Simulation summary

KScZr2O6 [No. 25] (at 12 GPa) was studied in vdW-DF2 (remark: doubtful), where its reciprocal of the direction-averaged inverse hole effective mass equals 2.259 m_0. ordered Sb2Te1.5Se1.5 [No. 8] (-2.25% biaxial strain in the (001) plane, other dimensions held) was studied in DFT (LDA) (remark: doubtful), where its strain energy equals 10.48 meV per atom. PbSn2C3 [No. 156] (-3% uniaxial strain along [0001], other dimensions held) was studied in DFT (PBEsol), where its theoretical min. direct gap equals 0.195 eV. Within DFT (r2SCAN), In5GaAlN7 [No. 160] (+1.2% biaxial strain in the (0001) plane) is found to have a theoretical min. direct gap of 0.218 eV. Within DFT (PBEsol), HgMnSSe [No. 8] (+3% biaxial strain in the (001) plane) is found to have a magnetic moment of 0.00 μ_B/atom. WSSe [No. 164] (-0.75% uniaxial strain along [11-20]) was studied in PBE+D3(BJ), where its theoretical min. direct gap equals 1.753 eV. In experiments on WSSe (alloy, P63/mmc), the optical gap is 1.77 eV (1 layer, micro-photoluminescence peak). Within AM05, In2AlN3 [No. 156] (+2% biaxial strain in the (0001) plane) is found to have a reciprocal of the direction-averaged inverse hole effective mass of 0.222 m_0. Within DFT (PBE), Co2MnTi [No. 225] (on the lattice of Co2MnGa) is found to have a density of states within about 0.2 eV of the Fermi energy of 0.471 states/eV per atom, an average band velocity magnitude at E_F of 2.963 10⁵ m/s, a spin polarization near the Fermi level of 49.01 % and a largest atomic spin magnetic moment of 2.986 μB. Within DFT (PBEsol), RuPdNi2Si2Ge2 [No. 6] is found to have a mean atomic volume of 13.5 Å3/atom. Within DFT (r2SCAN), HfZr2TiSi8 [No. 8] is found to have a density of states within about 0.4 eV of the Fermi energy of 0.235 states/eV per atom. Ba2OI2 [Ibam] (-2.25% biaxial strain in the (001) plane) was studied in HSE06@PBE, where its theoretical min. direct gap equals 4.421 eV. caesium lead fluoride [No. 140] was studied in HSE06@PBE, where its theoretical min. direct gap equals 4.183 eV. scandium sesquioxide [No. 206] (on the lattice of Lu2O3) was studied in DFT (PBEsol), where its lowest zone-center optical phonon frequency (negative if imaginary) equals 98.75 cm^-1. HfTiVN3 [P3m1] was studied in rSCAN, where its density of states within about 0.2 eV of the Fermi energy equals 0.481 states/eV per atom. Within PBE+D3(BJ), MnSnH3 [No. 63] is found to have a density of states within about 0.2 eV of the Fermi energy of 0.248 states/eV per atom. Na2MnCoAs2 [No. 115] was studied in DFT (r2SCAN), where its density of states within about 0.2 eV of the Fermi energy equals 0.567 states/eV per atom, its spin polarization near the Fermi level equals -1.09 % and its largest atomic spin magnetic moment equals 3.331 μB. Within DFT (PBE), bismuth oxyselenide [No. 139] is found to have a mean atomic volume of 19.5 Å3/atom. In experiments on it, the volume is 18.49 Å³/atom (diffraction). Within MACE-MPA-0 (machine-learned potential), Al4P3As [I-42m] is found to have a mean atomic volume of 21.3 Å3/atom. Within HSE06@PBE, ordered Ge1.5Si1.5N4 [No. 146] (+1.6% biaxial strain in the (0001) plane) is found to have a theoretical E_gap of 4.27 eV. Al2NP [No. 156] (on the lattice of Ga2NP) was studied in B3LYP, where its theoretical min. direct gap equals 0.864 eV. Within DFT (r2SCAN), a sheet of Mg3Pb2SiCl18 is found to have a formation energy of -1.38 eV/atom. Li2NbSe2 [No. 115] (P-4m2 order with 100% unlike pairs) was studied in DFT (PBEsol), where its mean atomic volume equals 20.7 Å3/atom. vanadium(IV) sulfide [No. 164] was studied in LDA (VWN), where its density of states at the Fermi energy equals 0.678 states/eV per atom and its average band velocity magnitude at E_F equals 3.599 10⁵ m/s. Within HSE06@PBE, HfGeO4 [Cmmm] is found to have a theoretical E_gap of 3.22 eV.